formula & symmetry & case & method & remark & atomic volume [Å^3/atom] & lab value \\
\hline
rhodium bismuth sulfide (RhBiS) & P2_13 & at 3 GPa & PET-OMat-S (machine-learned potential) & - & 19.5 & - \\
gold oxide (Au2O) & Imma & - & AM05 & doubtful: it relaxed to a cell whose proportions differ from the given one's by over 8% & 16.4 & - \\
Sr-Hg-In-Bi compound SrHg2InBi & C2/m & - & vdW-DF & - & 31.8 & - \\
KHF2 & R-3m & - & N12 & - & 17.0 & KHF2 (I4/mcm): volume = 13.68 Å³/atom (diffraction) \\
zinc oxide (ZnO) & P6_3mc & - & HSE06 & - & 11.9 & - \\
Sn4CdSe2Te3 & R3m & - & r2SCAN & - & 29.5 & - \\
NaScS2 & R-3m & +3% uniaxial strain along [11-20] & optPBE-vdW & - & 20.7 & - \\
Sc6Ru3Zn3BC2 & C2/m & - & PBEsol & - & 15.8 & - \\
W2NbS5Te & P3m1 & - & optB88-vdW & - & 20.1 & - \\
FeCuNi5 & Imm2 & - & PBEsol & - & 10.6 & - \\
yttrium bismuth selenide (Y4Bi2Se9) & P-1 & - & r²SCAN+D3(BJ) & - & 28.7 & - \\
anatase TiO2 & - & -1.5% uniaxial strain along [100] & GFN1-xTB (tight binding) & - & 10.2 & unstrained TiO2 (I41/amd): volume = 12.01 Å³/atom (diffraction) \\
FeIr4In3 & P4/mmm & +1.2% biaxial strain in the (001) plane & PBEsol & - & 15.8 & - \\
ZrPd2In & P4/mmm & - & HSE12s & - & 18.4 & - \\
BeCd4S5 & R3m & - & PET-OMat-S (machine-learned potential) & - & 23.8 & - \\
TlPbI3 & Cmcm & - & LAK & - & 44.7 & volume = 40.81 Å³/atom (diffraction) \\